{"compound": "tetragonal ZrVC2", "space_group": "P4/mmm", "method": "r2SCAN", "bulk modulus [GPa]": 252}
{"compound": "B2 PdCu", "space_group": "Pm-3m", "system": "uniaxial strain ε = -1% along [110]", "method": "PBEsol", "mean atomic volume [Å3/atom]": 13.0, "observed": "unstrained PdCu (Pm-3m): volume = 13.34 Å³/atom (diffraction)"}